orthorhombic LaPtNi<sub>3</sub>Pd (No. 74) by MACE-MPA-0 (machine-learned potential) → bulk elastic modulus 133 GPa
tetragonal Sc<sub>4</sub>ZrPd<sub>5</sub> (No. 123) by GGA-PBEsol → bulk elastic modulus 129 GPa
Pd6AgAlGa (Fmm2) by r²SCAN → bulk elastic modulus 162 GPa
SnNi2Se2S (C2/m) by GGA-PBEsol → bulk elastic modulus 70 GPa
monoclinic MnVB<sub>6</sub> (No. 8) by r²SCAN → bulk elastic modulus 255 GPa
cubic Na<sub>6</sub>TeSeH<sub>2</sub> (No. 225) by rVV10 → bulk elastic modulus 27 GPa
orthorhombic V<sub>6</sub>CrOs<sub>5</sub> (No. 71) by GGA-PBEsol → bulk elastic modulus 305 GPa
tetragonal CaZn<sub>2</sub>Sn<sub>2</sub> (No. 139) by GGA-PBEsol → bulk elastic modulus 55 GPa
cubic Ba<sub>6</sub>ScPbO<sub>2</sub> (No. 225) by r²SCAN → bulk elastic modulus 32 GPa
monoclinic Ti<sub>3</sub>Nb<sub>2</sub>MoSi<sub>2</sub> (No. 5) by PET-MAD-S 1.6 (machine-learned potential) → bulk elastic modulus 147 GPa
trigonal Co<sub>2</sub>NiAl<sub>3</sub> (No. 156) by PET-OMat-S (machine-learned potential) → bulk elastic modulus 125 GPa
tetragonal SrRu<sub>2</sub>GeAs (No. 107) by PET-OMAD-S (machine-learned potential) → bulk elastic modulus 94 GPa
orthorhombic cobalt tellurite (CoTeO<sub>3</sub>) (No. 62) by r²SCAN (remark: not the ground state) → bulk elastic modulus 100 GPa
orthorhombic Fe<sub>6</sub>Co<sub>2</sub>Pt (No. 71) by PET-OMat-S (machine-learned potential) → bulk elastic modulus 177 GPa
monoclinic CaAgGe<sub>2</sub> (No. 11) by PET-OMat-S (machine-learned potential) → bulk elastic modulus 54 GPa
Hf3TiIn2Al2 (I4mm) by GGA-PBEsol → bulk elastic modulus 112 GPa
orthorhombic Ti<sub>6</sub>MoWSi<sub>8</sub> (No. 65) by MACE-MPA-0 (machine-learned potential) → bulk elastic modulus 170 GPa
monoclinic MgSn<sub>2</sub>Pb<sub>2</sub>Se<sub>5</sub> (No. 8) by SevenNet-l3i5 (machine-learned potential) → bulk elastic modulus 43 GPa
cubic magnesium polonide (MgPo) (No. 216) by GGA-PBEsol → bulk elastic modulus 31 GPa
tetragonal HfZrAu<sub>2</sub> (No. 99) by PET-OMat-S (machine-learned potential) → bulk elastic modulus 133 GPa
orthorhombic MoPb<sub>3</sub>O<sub>8</sub> (No. 71) by SevenNet-l3i5 (machine-learned potential) → bulk elastic modulus 88 GPa
monoclinic InAl<sub>4</sub>P<sub>2</sub>As<sub>3</sub> (No. 8) by PET-OMat-S (machine-learned potential) → bulk elastic modulus 68 GPa
cubic YPb<sub>3</sub> (No. 221) by GGA-PBEsol → bulk elastic modulus 57 GPa
tetragonal Rh<sub>6</sub>Mg<sub>4</sub>InGa (No. 139) by PET-MAD-S 1.6 (machine-learned potential) → bulk elastic modulus 130 GPa
CaCuO2 (Cmmm) by GGA-PBEsol → bulk elastic modulus 118 GPa; vs experimental value: CaCuO2 (P4/mmm): bulk modulus 96 GPa
hexagonal Ta<sub>2</sub>RuAl<sub>3</sub> (No. 194) by GGA-PBEsol → bulk elastic modulus 191 GPa
tetragonal Ba<sub>8</sub>Mg (No. 139) by PET-MAD-S 1.6 (machine-learned potential) → bulk elastic modulus 10 GPa
monoclinic Pd<sub>2</sub>Pt<sub>3</sub>Te (No. 12) by GGA-PBEsol → bulk elastic modulus 205 GPa
trigonal Co<sub>5</sub>Pd (No. 164) by GGA-PBEsol → bulk elastic modulus 230 GPa
hexagonal FeCo<sub>9</sub> (No. 187) by GGA-PBEsol → bulk elastic modulus 230 GPa
trigonal Mg<sub>2</sub>ScPd<sub>2</sub> (No. 164) by GGA-PBEsol → bulk elastic modulus 83 GPa
tetragonal Pd<sub>5</sub>AuCu<sub>2</sub> (No. 139) by HSE → bulk elastic modulus 157 GPa